{"compound": "BaAc2Te3S3", "space_group": "Pmmn", "method": "r²SCAN+rVV10", "enthalpy of formation [eV per atom]": -1.94}
{"compound": "Ta2WB6", "space_group": "P6/mmm", "method": "rev-vdW-DF2", "density [g/cm3]": 12.46, "energy relative to competing phases [meV atom⁻¹]": 90, "electronic density of states at the Fermi level N(EF) [per eV per atom]": 0.40}
{"compound": "TlTaB2O6", "space_group": "Pmn2_1", "method": "DFT (r2SCAN)", "high-frequency dielectric constant ε∞": 3.63, "min. optical phonon freq. (Γ point) [cm-1]": -17, "highest zone-centre vibrational frequency including the LO shift [cm-1]": 1523, "lattice contribution to the static permittivity": 13.5}
{"compound": "Ca2VN3", "space_group": "C2/c", "method": "hybrid DFT (HSE06)", "calculated minimum direct band gap [eV]": 2.83}
{"compound": "Zn2F5", "space_group": "Cmmm", "system": "wavelength: 633, thickness: 10", "method": "PBEsol, from the optical spectrum", "ωp,intra [eV]": 2.21}
{"compound": "Pb2DyTaO6", "space_group": "R3", "method": "DFT (r2SCAN)", "density [g/cm3]": 9.65, "energy relative to competing phases [meV atom⁻¹]": 48}
{"compound": "KClO3", "space_group": "Pnma", "method": "DFT (r2SCAN)", "volume per atom [Å^3/atom]": 17.0, "lab value": "volume 17.35 Å³/atom (296 K, diffraction)"}
{"compound": "zinc selenite (ZnSeO3)", "space_group": "P2_1/c", "method": "DFT (r2SCAN)", "enthalpy of formation [eV per atom]": -1.19, "lab value": "ZnSeO3 (phase not stated): formation enthalpy -155.9 kcal/mol (298 K)"}
{"compound": "gallium sesquisulfide (Ga2S3)", "space_group": "Cm", "system": "spin polarization neglected", "method": "r²SCAN+rVV10", "calculated minimum direct band gap [eV]": 1.38, "lab value": "Ga2S3 (monoclinic, Cc): band gap 3.05 eV (single crystal, 300 K, thermoreflectance)"}
{"compound": "Li4Ba3Si2N6", "space_group": "C2/m", "method": "DFT (r2SCAN)", "mh* along the heaviest direction [m₀]": 5.08, "energy separation to the next band at the valence band maximum [eV]": 0.60, "closest approach in energy of the next band to the lowest conduction band in the vicinity of the CBM [eV]": 0.71, "minimum energy spacing between the highest and second-highest valence bands near the band edge [eV]": 0.01, "splitting between the spin-up and spin-down conduction band minima [eV]": 0.00, "depth of the highest opposite-spin valence state below the valence band maximum [eV]": 0.00}
{"compound": "YZr2", "space_group": "P6/mmm", "method": "DFT (r2SCAN)", "enthalpy of formation [eV per atom]": 0.09}
{"compound": "fluorite cadmium(II) fluoride", "space_group": "Fm-3m", "method": "r²SCAN+rVV10", "magnetization M [μB per atom]": 0.00}